Mn₂Te (Cmcm) by HSE (remark: not the ground state) => near-Fermi-level density of states (DOS, window half-width ≈ 0.2 eV) 0.432 states/eV per atom, spin polarisation of the electronic states near the Fermi level -11.23 %, highest spin moment of any atom 3.789 Bohr magnetons
Mg₅SSeTe₃ (R3m), under uniaxial strain of +2.4% in the [1-100] direction, other dimensions fixed by r²SCAN => average electron effective mass 0.24 m_0
Sc₄ZrAg (P4/mmm), biaxial ε∥ = +2.4%, (001) plane by HSE => calculated electronic band gap 0.00 eV
BaMnCO3F2 (P63/m), spins alternating (0001) planes by GGA-PBEsol => volume 12.6 Å3/atom [lab value: BaMnCO3F2 (P63/m): volume = 12.95 Å³/atom (diffraction)]
SnS2 (P-6m2) by rev-vdW-DF2 => volume 25.8 Å3/atom
Ba2CuFeO3S (P4/nmm), -3.6% biaxial strain in the (100) plane by PBEsol+DMFT => calculated electronic band gap 2.19 eV
B2 TiCo (Pm-3m) by HSE (remark: doubtful) => volume 13.7 Å3/atom
Pb₂CrWO₆ (Fm-3m) by CHGNet 0.3.0 (machine-learned potential) (remark: without LO-TO splitting) => ω_max(Γ) 735 cm^-1
VFeIrNi (Pmmm), biaxial ε∥ = +0.5%, (001) plane by DFT-LDA (remark: doubtful) => near-Fermi-level density of states (DOS, window half-width ≈ 0.2 eV) 0.681 states/eV per atom, mean magnitude of the group velocity on the Fermi surface 3.010 10⁵ m/s, spin polarisation of the electronic states near the Fermi level -34.75 %, highest spin moment of any atom 1.863 Bohr magnetons
K2BaMnV2O8 (P-3m1) by HSE12 => magnetic moment per atom 0.36 μB/atom
Al3BN2P2 (P3m1) by SevenNet-l3i5 (machine-learned potential) => volume 12.9 Å3/atom
W3Si4 (I4/mmm) by r²SCAN => cell parameter a 3.182 angstrom, lattice parameter c 19.00 angstrom, mass density 11.46 g/cm³, mean nearest-neighbour distance 2.576 angstrom
Na₂CdSnSSe₃ (Cm) by GGA-PBEsol => Hill-averaged shear modulus GH 4.75 GPa, modulus of elasticity (Hill average) 13.51 GPa, ν_VRH 0.423, speed of sound (longitudinal, polycrystalline) 3.021 km/s, polycrystalline shear wave velocity 1.106 km/s
NaGeBiTe₃ (P3m1), under uniaxial strain of +1% in the [0001] direction by HSE => calculated electronic band gap 1.40 eV
cubic SrVO₃, sheared by +4.5% between the [110] and [001] axes by MACE-MPA-0 (machine-learned potential) => energy relative to the unstrained structure 6.579 meV atom⁻¹, shear component of the stress tensor 3.875 GPa
Ga₃AlSe₂S₂ (P3m1), under uniaxial strain of -1.2% in the [1-100] direction by HSE06+D3 => average transverse strain 0.304 %
Ba2ZnAl (Imm2), -2.25% biaxial strain in the (100) plane, other dimensions held by r²SCAN => calculated electronic band gap 0.00 eV
VCd₃ (Pm-3m), keeping the NbCd₃ lattice by r²SCAN => near-Fermi-level density of states (DOS, window half-width ≈ 0.2 eV) 0.635 states/eV per atom, mean magnitude of the group velocity on the Fermi surface 4.949 10⁵ m/s, spin polarisation of the electronic states near the Fermi level 22.81 %, Hill-averaged shear modulus GH 26.25 GPa, modulus of elasticity (Hill average) 70.58 GPa, elastic constant C11 92.58 GPa
Co₄Fe₃Ni (P-4m2) by HSE => volume 11.7 Å3/atom
Sc₆N (P-31m) by WC => near-Fermi-level density of states (DOS, window half-width ≈ 0.2 eV) 1.704 states/eV per atom
plutonium (Fm-3m) by GGA-PBEsol (remark: not the ground state) => volume 20.8 Å3/atom [lab value: Pu (P21/m): volume = 20.04 Å³/atom (diffraction)]
C₆H₄FNO₂ (P1), under 2 GPa pressure by HSE06+D3(BJ) => calculated electronic band gap 3.99 eV
MnFePtNi₉ (P4mm) by WC => near-Fermi-level density of states (DOS, window half-width ≈ 0.4 eV) 1.140 states/eV per atom, spin polarisation of the electronic states near the Fermi level -33.91 %, highest spin moment of any atom 3.289 Bohr magnetons
PbCdSnSe₃ (P3m1) by GGA-PBEsol => volume 25.6 Å3/atom
FeCoPd₄Cu₁₀ (C2/m) by PET-OMat-S (machine-learned potential) => volume 12.9 Å3/atom
YRh3Si2 (P6/mmm) by PET-OMat-S (machine-learned potential) => volume 16.1 Å3/atom
α-elemental nitrogen (Pa-3), under uniaxial strain of -3.6% in the [110] direction, other dimensions fixed by rev-vdW-DF2 (remark: doubtful) => hole effective mass mh* harmonically averaged over directions 6.760 m_0
TaTiNbW4Cr (R-3m), R-3m order with 100% unlike pairs by OFR2 (remark: doubtful: it includes the strain energy of another functional's geometry) => formation energy per atom 0.02 eV/atom
Sn₂Si₅C (I-4), biaxial ε∥ = +3.6%, (001) plane by HSE => calculated lowest direct bandgap 0.559 eV
Co2Al3 (I4/mmm) by TM => near-Fermi-level density of states (DOS, window half-width ≈ 0.2 eV) 0.272 states/eV per atom, spin polarisation of the electronic states near the Fermi level 63.08 %, highest spin moment of any atom 0.633 Bohr magnetons
W₂Fe₆SiGe₃ (I4mm), under biaxial strain of +2.4% in the (001) plane, other dimensions fixed by GGA-PBEsol => near-Fermi-level density of states (DOS, window half-width ≈ 0.4 eV) 0.725 states/eV per atom, energy relative to the unstrained structure 23.20 meV atom⁻¹, mean in-plane stress σ∥ (positive = tensile) 12.58 GPa
chlorine monofluoride (P2₁/c) by vdW-DF => volume 20.1 Å3/atom